- ilmenite nickel titanate (R-3): DD-r2SCANH (remark: not the ground state) computed widest gap near the Fermi level 3.619 eV, computed gap between filled and empty levels 3.619 eV, largest spin moment on one atom 1.720 μB [experiment: ordered moment = 2.25 μB (for Ni)]
- NbVO5 (Pnma), Al substituting for vanadium, 1 out of 4: r2SCAN computed gap between filled and empty levels 0.000 eV
- CdCoOS (P4/nmm), (101) facet, 10.2 Å thick film: PBEsol density of states within about 0.2 eV of the Fermi level 0.437 states/eV per atom, spin polarisation near the Fermi level -90.38 %, largest spin moment on one atom 2.461 μB
- PdAu4Ag3 (I4/mmm), (100) surface, 8.1 Å film: PBEsol density of states within about 0.2 eV of the Fermi level 0.314 states/eV per atom
- VW2TaS8 (P3m1), neutral W vacancy (site 2 of 2), simulation box of 36 atoms: r2SCAN+D3(BJ) (remark: doubtful) net spin moment of the cell 4.107 μB
- Sc8Sn3GeN2 (Amm2): PET-MAD-S 1.6 (machine-learned potential) shear modulus (Hill average) 50.67 GPa, Young's modulus (Hill average) 126.5 GPa, highest zone-centre vibration of the computed cell 537.0 cm⁻¹, energy of mixing from Sc4Sn2N and Sc4Ge2N in the I4/mmm structure 11.60 meV/atom, Poisson's ratio (Hill average) 0.248, longitudinal speed of sound in a polycrystal 5.569 km/s
- YCoRuGe2 (I-4m2): rev-vdW-DF2 density of states within about 0.2 eV of the Fermi level 0.433 states/eV per atom
- MnPd10 (C2/m), (100) facet, 13.4 Å thick film: r2SCAN work function 4.76 eV
- Cu6SbAsSe8 (Amm2): PBEsol density of states within about 0.4 eV of the Fermi level 0.521 states/eV per atom, energy of mixing from Cu3AsSe4 and Cu3SbSe4 in the Pmm2 structure 1.796 meV/atom
- Pb2SnS2Te (P-3m1): PET-OMat-S (machine-learned potential) bulk modulus 47 GPa
- Zr3AlO (Cmcm), neutral Al self-interstitial, relative to the pure elements, supercell of 30 atoms: LDA (remark: doubtful: it includes the strain energy of another functional's geometry) formation energy 2.46 eV
- Mg4AgGa5 (P4/mmm): r2SCAN lattice constant a 3.012 Å, lattice constant c 19.89 Å, density 5.095 g/cm³, mean distance to the nearest neighbour 2.902 Å, shortest distance between two atoms 2.852 Å